According to DFT-PBEsol, HfPbO4 [Cmmm] has an average volume per atom of 13.2 Å3/atom.
At the DFT (LDA) level, YRhInGa4 [P4/mmm] shows an electronic density of states near the Fermi level (within about 0.2 eV) of 0.287 states/eV per atom.
According to DFT-r2SCAN, CaSc3N [Pm-3m] has a calculated band gap of 0.00 eV.
According to rev-vdW-DF2, In2Al2PBi3 [P3m1] has a heat of formation of 0.02 eV atom⁻¹.
According to DFT-r2SCAN, Ta2O5 [Pmmn] (+1% uniaxial strain along [001]) has an average volume per atom of 13.9 Å3/atom. Experiment gives unstrained Ta2O5 (Pmmm) a volume of 12.73 Å³/atom (diffraction).
According to SevenNet-0 (machine-learned potential), Nb2Co3NiSi4 [C222] has a heat of formation of -0.55 eV atom⁻¹.
At the DFT (LDA) level, vanadium arsenide [I4_1md] shows a lowest zone-centre optic mode frequency (negative when imaginary) of 163.7 cm-1.
According to GW (G0W0 from PBEsol), MgZn5Te6 [P3m1] (-1.6% isotropic strain within the (10-10) plane) has a calculated band gap of 2.23 eV.
At the MACE-MPA-0 (machine-learned potential) level, Pb2MgSnTe4 [R-3m] shows an average volume per atom of 32.6 Å3/atom.
At the DFT (LDA) level, LaYGaAl [F-43m] shows an electronic density of states near the Fermi level (within about 0.2 eV) of 0.402 states/eV per atom and an average Fermi velocity of 4.609 10⁵ m/s.
At the DFT-r2SCAN level, chalcopyrite silver aluminum sulfide (at 1 GPa) (remark: without LO-TO splitting) shows a highest optical phonon frequency at Γ of 450 cm-1.
According to DFT-PBEsol, AlBNAs [Pmm2] has an electronic density of states near the Fermi level (within about 0.2 eV) of 0.200 states/eV per atom, an average Fermi velocity of 8.091 10⁵ m/s, a G_VRH of 64.19 GPa, an aggregate Young's modulus Y (VRH) of 167.0 GPa, a Voigt-Reuss-Hill Poisson ratio ν_VRH of 0.301 and an isotropic aggregate VP of 7.205 km/s.
At the DFT-PBEsol level, LiAgAl2Se4 [I-4] (remark: doubtful) shows a hole effective mass mh* harmonically averaged over directions of 1.451 m0.
At the DFT (LDA) level, Ga3AlP2Sb2 [P3m1] shows a calculated band gap of 0.00 eV.
At the DFT-PBEsol level, RbAsCl2F2 [C2] shows an average high-frequency dielectric constant of 2.467 and a n∞ (orientational average) of 1.571.
At the DFT-PBEsol level, PbCd2ZnSe4 [Pm] (+2.4% isotropic strain within the (001) plane) shows an E(ε) − E(0) of 4.731 meV atom⁻¹ and an average of the two in-plane principal stresses (tension taken as positive) of 1.068 GPa.
According to DFT-r2SCAN, Ag4Si [I-42m] has a lowest zone-centre optic mode frequency (negative when imaginary) of 47.97 cm-1.
According to DFT-r2SCAN, Ti2SiGeO8 [I-4m2] has a calculated lowest direct band-gap energy E_dir of 3.124 eV.
At the DFT-HSE06 level, Na2PbI4 [Cmmm] shows a calculated band gap of 3.60 eV.
According to DFT (LDA), ScRhCuAl [F-43m] has an average volume per atom of 14.3 Å3/atom.
According to DFT-PBEsol, CsCuC2 [P4_2/mmc] has a heat of formation of 0.35 eV atom⁻¹.
According to PET-MAD-S 1.6 (machine-learned potential), Ag2ScGaSe4 [I-4] has a second-order elastic constant C44 of 13.22 GPa, a Voigt-Reuss-Hill Poisson ratio ν_VRH of 0.406, an isotropic aggregate VP of 3.582 km/s, an isotropic aggregate VS of 1.423 km/s and a Debye temperature from elastic wave velocities of 161.5 K.
According to BEEF-vdW, Zr3V2Zn [P4/mmm] (lattice parameters set to Zr3Ti2Zn values) has an electronic density of states near the Fermi level (within about 0.2 eV) of 1.684 states/eV per atom.
At the WC level, CoCu4Sn [F-43m] (remark: not the ground state; doubtful: it includes the strain energy of another functional's geometry) shows a heat of formation of 0.17 eV atom⁻¹.